DFT results

crystal, space group, theory, V/N [Å3/atom], measured
K4Cu4OCl10, C2/c, r²SCAN+U, 24.9, volume = 24.91 Å³/atom (diffraction)